At the r2SCAN level, NbAu2 in P6/mmm (-1.5% biaxial strain in the (11-20) plane) (remark: doubtful) shows a mean magnitude of the group velocity on the Fermi surface of 6.161 10⁵ m/s.
According to r2SCAN+D3(BJ), C8H10 in Pbca (remark: without LO-TO splitting) has a highest-frequency Γ mode without LO–TO splitting of 3430 cm-1.
According to SevenNet-l3i5 (machine-learned potential), ordered Ba0.5Ca0.5Cu2O3 in P2_1/m (remark: without LO-TO splitting) has a highest-frequency Γ mode without LO–TO splitting of 646 cm-1.
At the BEEF-vdW level, Nb2Ru3IrCo2 in Pmm2 (at a pressure of 10 GPa) shows a density of states N(E) averaged over approximately EF ± 0.2 eV of 0.994 states/eV per atom.
According to optB88-vdW, ZrRuIr2 in P4/mmm has a formation energy from the elements of -0.6 eV atom⁻¹.
At the LAK level, CaSiN2 in I-42d shows a hole conductivity effective mass (directional harmonic mean) of 1.386 mₑ.
At the PBEsol level, CoGe2 in P42/mnm (+3% biaxial strain in the (001) plane) shows a theoretical E_gap of 0.0 eV. Experimentally, unstrained CoGe2 (phase not stated) has a band gap of 0 eV (metallic, no gap).
According to HSE06, Ag2CdSiSSe3 in Cm (remark: doubtful: it includes the strain energy of another functional's geometry) has a formation energy from the elements of -0.5 eV atom⁻¹.
At the PBEsol level, CoS in I4/m shows an average volume per atom of 13 Å3/atom. Measurements on CoS (P63/mmc) find a volume of 12.66 Å³/atom (diffraction).
At the SCAN+rVV10 level, Pb2HfSe4 in I4/mmm shows a theoretical E_gap of 0.6 eV.
At the r2SCAN level, HfPdSi in Pnma (under biaxial strain of -1.5% in the (001) plane) shows a unit-cell edge length a of 6.465 angstrom, a lattice parameter b of 3.812 angstrom, a lattice constant c of 7.638 angstrom, a density of 11.04 g/cm³, an avg. NN distance rNN of 2.546 angstrom and a minimum distance from Pd to its nearest neighbors of 2.470 angstrom. Measurements on HfPdSi (Pnma) find a = 6.57, b = 3.874, c = 7.565 Å (diffraction, on the paper's own axes).
At the rev-vdW-DF2 level, As2STe2 in P2/m shows a Voigt–Reuss–Hill shear modulus of 23.96 GPa, an E_Hill of 59.39 GPa, a VRH Poisson's ratio of 0.239, a longitudinal sound speed in the polycrystalline material of 3.512 km/s, a polycrystalline shear wave velocity of 2.056 km/s and a θD from elastic constants of 230.3 K.
According to PBEsol, Mn5S6 in P-31c (remark: not the ground state) has a formation energy from the elements of -0.6 eV atom⁻¹.
According to r2SCAN, RhGa2 in Fm-3m has a bulk elastic modulus of 135 GPa.
According to r2SCAN, LaYAg3Zn in Cm (+2% biaxial strain in the (100) plane) has a unit-cell edge length a of 10.78 angstrom, a lattice parameter b of 4.753 angstrom, a lattice constant c of 7.330 angstrom, a density of 7.451 g/cm³, an avg. NN distance rNN of 2.833 angstrom and a minimum distance from Zn to its nearest neighbors of 2.633 angstrom.
At the PET-OMat-S (machine-learned potential) level, Nb4Zn3 in P6/mmm (remark: without LO-TO splitting) shows a highest-frequency Γ mode without LO–TO splitting of 296 cm-1.
At the HSE12s level, Hg3Zn2CdSe3Te3 in Cm shows a theoretical direct band gap of 0.520 eV.
At the PBEsol level, Fe3Co3Pd2 in P4mm (at a pressure of 12 GPa) shows a unit-cell edge length a of 2.727 angstrom, a lattice constant c of 12.19 angstrom, a density of 10.20 g/cm³, an avg. NN distance rNN of 2.410 angstrom, a minimum distance from Fe to its nearest neighbors of 2.331 angstrom and a longest Fe bond length in the first coordination shell of 2.804 angstrom.
At the HSE06 level, Li2ZnBr2I2 in P1 (uniaxial strain ∥ [010]: -1%) shows a theoretical E_gap of 4.5 eV.
According to SevenNet-0 (machine-learned potential), SrAu3Sn in P4/nmm has a bulk elastic modulus of 61 GPa.
According to HSE06, MnRhNiAl in Pmmm (with the lattice vectors of MnRhNiGa) has a density of states N(E) averaged over approximately EF ± 0.2 eV of 0.221 states/eV per atom, a spin polarisation in the vicinity of the Fermi level of -7.84 % and a largest local magnetic moment (spin contribution) of 4.112 Bohr magnetons.
At the evGW0@r2SCAN level, Pb3ZnSSe3 in Amm2 (at 1 GPa) shows a theoretical E_gap of 0.8 eV.
According to N12, ScNi2Si3 in I4/mmm has a density of states N(E) averaged over approximately EF ± 0.4 eV of 0.477 states/eV per atom.
According to PBE+U, K6TiV2F18 in P-3m1 has a formation energy from the elements of -3.3 eV atom⁻¹.